DFT-r2SCAN run on Cd₄Se₃S (space group P4̄3m) finished: average volume per atom = 28.0 Å³ per atom
DFT-PBEsol run on Sc₂ZnPb (space group P4/mmm) finished: average volume per atom = 20.5 Å³ per atom
PET-OMat-S (machine-learned potential) run on hexagonal CdTe finished: average volume per atom = 36.4 Å³ per atom [experimental value: CdTe (F-43m): volume = 34.01 Å³/atom (diffraction)]
rev-vdW-DF2 run on TaWS4 (space group Cm) finished: average volume per atom = 18.4 Å³ per atom
DFT-PBEsol run on TiNbSi₄ (space group Amm2) finished: average volume per atom = 14.3 Å³ per atom
DFT (LDA) run on vacancy-ordered double perovskite Cs2SnBr6 (space group Fm-3m) finished: average volume per atom = 32.4 Å³ per atom
Stillinger-Weber (force field) run on CdZn₃Se₂STe (space group Cmm2) finished: average volume per atom = 24.7 Å³ per atom
SevenNet-0+D3(BJ) (machine-learned potential) run on ferroelectric LiNbO₃ finished: average volume per atom = 10.8 Å³ per atom [experimental value: volume = 10.61 Å³/atom (293 K, diffraction)]
rev-vdW-DF2 run on BN (space group Fmm2) finished: average volume per atom = 8.9 Å³ per atom [experimental value: BN (F-43m): volume = 5.91 Å³/atom (diffraction)]
DFT-r2SCAN run on VMoN₂ (space group P3̄m1) finished: average volume per atom = 9.3 Å³ per atom
r²SCAN+rVV10 run on Sc₂InGaO₆ (space group R3) finished: average volume per atom = 11.3 Å³ per atom
DFT-PBEsol run on ScNbC₂ (space group R3̄m) finished: average volume per atom = 11.5 Å³ per atom
PET-OMAD-S (machine-learned potential) run on Ag₃Sn (space group Pmmn) finished: average volume per atom = 18.1 Å³ per atom [experimental value: volume = 18.49 Å³/atom (diffraction)]
PET-MAD-S 1.6 (machine-learned potential) run on tetragonal SrZrO₃ finished: average volume per atom = 13.9 Å³ per atom [experimental value: SrZrO3 (Pnma): volume = 13.79 Å³/atom (diffraction)]
DFT-PBE run on Al4BP5 (space group Cm) finished: average volume per atom = 18.8 Å³ per atom
DFT-PBE run on In₂GaAl₂P₅ (space group R3m) finished: average volume per atom = 23.0 Å³ per atom
DFT-PBE run on PdCu₅ (space group C2/m) finished: average volume per atom = 12.6 Å³ per atom
DFT-PBE run on BaSr2Sn3O9 (space group P-3m1) finished: average volume per atom = 14.0 Å³ per atom
DFT-PBE run on Pd₂In₃ (space group P3̄m1) finished: average volume per atom = 20.6 Å³ per atom
GFN1-xTB (tight binding) run on Ga₄Al₂As₅P (space group P1) finished: average volume per atom = 22.9 Å³ per atom
DFT-PBEsol run on TiWO₅ (space group Pmn2₁) finished: average volume per atom = 13.1 Å³ per atom
MACE-MPA-0 (machine-learned potential) run on R8 Ge (space group R3̄) finished: average volume per atom = 21.6 Å³ per atom [experimental value: Ge (Fd-3m): volume = 22.63 Å³/atom (298 K, diffraction)]
PET-OMAD-S+D3(BJ) (machine-learned potential) run on YGaIn₄N₆ (space group P3̄m1) finished: average volume per atom = 12.1 Å³ per atom
PET-MAD-S 1.6+D3(BJ) (machine-learned potential) run on ScVSi₂ (space group Pmn2₁) finished: average volume per atom = 14.9 Å³ per atom